Simulation summary

formula	space group	system	functional	remark	result	experimental value
V2IrB2	Pnnm	-	r²SCAN	-	field gradient Vzz (Ir) 19.4 ×10²¹ V/m²; field gradient's asymmetry (Ir) 0.09; quadrupole coupling size (Ir) 382 MHz; highest NQR line (Ir) 191 MHz	-
ZrCo₈Zn₃	P3m1	-	r2SCAN + SOC	-	magnetic anisotropy constant 1.26 MJ/m³; magnetic anisotropy energy 0.15 meV per magnetic atom; magnetic anisotropy field 3.3 T; magnetic hardness parameter 1.31; bound on the energy product 183 kJ/m³	-
stannite-type CuZn₂InS₄	-	In vacancy	HSE	-	transition level above valence band (-1/-2) 1.07 eV; transition level below conduction band (-1/-2) 0.97 eV; transition level above valence band (-2/-3) 1.41 eV; transition level below conduction band (-2/-3) 0.63 eV	-
V6PtAs	Pm-3	-	r2SCAN + SOC	-	orbital moments (spins along c, V) -0.005 μB	-
WMnPt₄	P4/mmm	-	r2SCAN + SOC	-	orbital moments (spins along c, Mn) 0.038 μB; orbital moments (spins along a, Mn) 0.034 μB	-
MgTi₂MnIr₂Ga₂	P4̄m2	-	r²SCAN	-	field gradient Vzz (Mn) -0.23 ×10²¹ V/m²; quadrupole coupling size (Mn) 1.83 MHz; highest NQR line (Mn) 0.550 MHz	-
Ba₁₂CaAu₆	Im3̄	197Au Mössbauer parameters	r²SCAN	-	quadrupole splitting (Au) 2.12 mm/s; field gradient Vzz (Au) 19.8 ×10²¹ V/m²; field gradient's asymmetry (Au) 0.21	-
CuRuO(AsO4)	P-1	-	r²SCAN	-	distance to the next valence band of its spin 0.07 eV	-
TiV14Cr	Cmmm	-	r2SCAN + SOC	-	orbital moments (spins along c, Ti) -0.011 μB; orbital moments (spins along c, Cr) -0.012 μB; orbital moments (spins along a, Ti) -0.012 μB; orbital moments (spins along a, Cr) -0.015 μB	-
Fm-3m ThO2(110) on P-4m2 AlInAs2(001) [zincblende (100)]	-	-	r2SCAN+rVV10	-	work of separation 1.61 J/m²; shortest distance across 1.82 Å; interface dipole -3.07 eV	-
Cu₂ZnGeTe₂S₂	C2	-	r²SCAN	-	rms displacement at 298 K (Ge, a) 0.090 Å; rms displacement at 298 K (Ge, b) 0.092 Å; rms displacement at 298 K (Ge, c) 0.093 Å; rms displacement at 298 K (Te, a) 0.096 Å; rms displacement at 298 K (Te, b) 0.096 Å; rms displacement at 298 K (Te, c) 0.096 Å	-
orthorhombic zinc monoantimonide	-	-	r2SCAN + SOC	The undoped crystal's own electrons and holes change the coefficient by 10 μV/K or more up to 10¹⁹ per cm³ at 600 K and up to 10¹⁹ at 900 K, and the second set's often at heavier doping and lower temperature too. Those values, of which some even have their sign reversed, hang on the gap, and on giving electrons and holes the same relaxation time. r2SCAN usually makes a gap too narrow	undoped Seebeck coefficient (c, 900 K) 18 μV/K	-
BaAgNiF₆	C2	-	GW (G0W0@r2SCAN)	A quasiparticle's weight comes out beyond what a band edge can have, so the gap is doubtful	calculated band gap 1.34 eV	-
Sr5Ge2N6	C2/c	-	r2SCAN + SOC	-	undoped conductivity over relaxation time (best conducting, 900 K) 8.7e-05 ×10¹⁸ per Ω m s; undoped conductivity over relaxation time (second, 900 K) 7.6e-05 ×10¹⁸ per Ω m s; undoped conductivity over relaxation time (third, 900 K) 7.3e-05 ×10¹⁸ per Ω m s	-
LaIr₂P	P6₂22	193Ir Mössbauer parameters	r²SCAN	-	quadrupole splitting (Ir) 4.72 mm/s; field gradient Vzz (Ir) 30.0 ×10²¹ V/m²; field gradient's asymmetry (Ir) 0.36	-
RbLi₄Ag₃F₁₂	Im3̄	-	r²SCAN	-	spin wave stiffness 13 meV Å²; exchange stiffness 0.04 pJ/m	-
TiMnB₄	P6/mmm	-	r2SCAN + SOC	-	magnetic anisotropy constant -0.67 MJ/m³; magnetic anisotropy energy -0.20 meV per magnetic atom	-
Y₃Ir₂PdAl₃	P6̄2m	193Ir Mössbauer parameters	r²SCAN	-	quadrupole splitting (Ir) 4.98 mm/s; field gradient Vzz (Ir) 32.3 ×10²¹ V/m²; field gradient's asymmetry (Ir) 0.00	-
CoP₂ (cobalt diphosphide)	P2₁/c	-	GW (G0W0@r2SCAN)	-	calculated least direct gap 0.80 eV; quasiparticle weight at valence top 0.74; quasiparticle weight at conduction bottom 0.70	band gap = 0.34 eV (powder, temperature dependence of resistivity)
Ca₄TaN₄	P1̄	-	r2SCAN shifted to the HSE06 gap	-	refractive index at long wavelengths 2.63; electronic permittivity 6.91; refractive index at 589 nm 2.28; birefringence at long wavelengths 0.132; birefringence at 589 nm 0.211; onset of direct absorption at 1 per μm 1.10 eV	-
Cs₆Br₃Cl₂	C2/m	-	r2SCAN+rVV10	-	volume 49.2 Å³/atom	-
Cs₄CuAuP₂	C2/m	197Au Mössbauer parameters	r2SCAN+rVV10	-	quadrupole splitting (Au) -6.52 mm/s; field gradient Vzz (Au) -61.4 ×10²¹ V/m²; field gradient's asymmetry (Au) 0.07	-
Ti₃NbC₄	Cmmm	-	r²SCAN	-	rms displacement at 298 K (C, a) 0.057 Å; rms displacement at 298 K (C, b) 0.057 Å; rms displacement at 298 K (C, c) 0.057 Å	-
GaN covered by a-Al₀.₈Ca₀.₂O₁.₄	-	-	r²SCAN	a learned potential made the glass	insulator density 2.839 g/cm³; insulator's optical permittivity 2.676	-